Li4Mn5Sn3O16 (Cm) by PBE+U -> cell parameter a 10.53 angstrom, b lattice parameter 6.106 angstrom, unit-cell edge length c 9.927 angstrom, conventional unit-cell parameter β 90.10 deg
Nb₂CoCuSn₂ (P3m1, #156) by PET-OMat-S (machine-learned potential) -> V/N 17.2 A^3/atom
InGaAlAs₃ (P3m1, #156) by GW (G0W0 from PBE) -> calculated lowest direct bandgap 0.606 eV
La₃Ti₂N₃O₄ (I-4m2, #119), at 12 GPa by PBEsol0 -> calculated bandgap energy 2.83 eV
Ta₆GaSn (P-6m2, #187) by GGA-PBE -> DOS near EF (about ±0.2 eV) 1.190 states/eV per atom
CsScMo₂O₈ (P-3m1, #164) by GGA-PBE (remark: without LO-TO splitting) -> maximum zone-center phonon frequency (no LO-TO splitting) 951 cm^-1
PbSnO₃ (Pm-3m, #221), on the lattice of BaSnO3 by GW (G0W0 from PBE) -> calculated bandgap energy 1.50 eV [observed: unstrained PbSnO3 (Fd-3m): band gap 2.8 eV (powder, UV-vis diffuse reflectance)]
BaSrHf₂O₆ (Cmmm, #65), +1.5% uniaxial strain along [100] by MACE-MPA-0 (machine-learned potential) -> strain energy 1.107 meV per atom, longitudinal stress in uniaxial tension (+) or compression (−) 2.470 GPa
WO₃ (Pm-3m, #221), -1.2% uniaxial strain along [111] by GGA-PBEsol (remark: without LO-TO splitting) -> maximum zone-center phonon frequency (no LO-TO splitting) 594 cm^-1
IrNiSi₂ (Pmn2₁, #31), +0.75% shear strain between [100] and [001] by GGA-PBEsol -> DOS near EF (about ±0.2 eV) 0.174 states/eV per atom, strain energy 0.275 meV per atom, shear stress component 0.890 GPa
ordered Zr₀.₅Ti₀.₅O₂ (Cmmm, #65) by GGA-PBEsol -> longest Zr–X distance (X = first-shell neighbor) 2.104 angstrom
Hg₂Zn₂SeTe₃ (Pm, #6), -2% biaxial strain in the (001) plane by PET-OMAD-S (machine-learned potential) -> strain energy 6.099 meV per atom, direction-averaged in-plane stress σip (positive for tension) -1.684 GPa